Calculated properties

We ran HSE06 hybrid DFT on monoclinic Sn3Te2Se (Cm) and found that its theoretical min. direct gap is 0.20 eV.
We ran HSE06+D3 on orthorhombic SnO2 (Pbca) and found that its theoretical min. direct gap is 2.81 eV and its density is 7.84 g/cc. In experiments on SnO2 (cassiterite (rutile type), P42/mnm), the density is 6.8 g/cm³. In experiments on SnO2 (tetragonal, P42/mnm), the band gap is 3.6 eV.
We ran HSE06 hybrid DFT on TmGaF6 (Fm-3m) (remark: 4f levels left out) and found that its theoretical min. direct gap is 8.95 eV and its theoretical E_g (with SOC) is 8.94 eV.
We ran r2SCAN+U on rhombohedral Mg2TaVO6 (R3) and found that its theoretical min. direct gap is 1.66 eV and its theoretical E_g (with SOC) is 1.60 eV.
When AgCuMgGeTe4 (I-4) is calculated with HSE06 hybrid DFT, the theoretical min. direct gap is 1.12 eV.
When rhombohedral ZnAlSbTe (R3m) is calculated with HSE06 hybrid DFT, the theoretical min. direct gap is 2.01 eV.
When tetragonal CsKPdC2 (P4_12_12) is calculated with GGA-PBEsol, the theoretical min. direct gap is 1.50 eV.
We ran HSE06 hybrid DFT on rhombohedral Y3ZrO6 (R-3) and found that its theoretical min. direct gap is 1.08 eV.
When rhombohedral LiLuZn2Te4 (R3m) is calculated with r2SCAN+rVV10, the theoretical min. direct gap is 1.76 eV.
We ran r2SCAN+rVV10 on Ga2SbTe (P-3m1) and found that its theoretical min. direct gap is 0.15 eV.
When CsVO3 (Pbcm) is calculated with r2SCAN meta-GGA, the theoretical min. direct gap is 3.51 eV.
When pavonite (AgBi3S5) is calculated with r2SCAN+rVV10, the theoretical min. direct gap is 0.73 eV. In the lab, it shows a band gap of 0.6 eV (polycrystal, 295 K, diffuse reflectance absorption edge).
When monoclinic BaSiO3 (C2/c) is calculated with HSE06 hybrid DFT, the theoretical min. direct gap is 6.30 eV and the theoretical E_g (with SOC) is 6.28 eV.
We ran HSE06 hybrid DFT on orthorhombic CsGaSCl2 (Pnma) and found that its theoretical min. direct gap is 4.77 eV, its theoretical E_g (with SOC) is 4.75 eV, its density is 2.97 g/cc and its decomposition energy (negative if stable) is -17 meV/atom.
We ran HSE06 hybrid DFT on tetragonal Tl2ZnSiTe4 (I-42m) and found that its theoretical min. direct gap is 1.00 eV.
When NaTl2BiF6 (C2/c) is calculated with HSE06 hybrid DFT, the theoretical min. direct gap is 5.32 eV.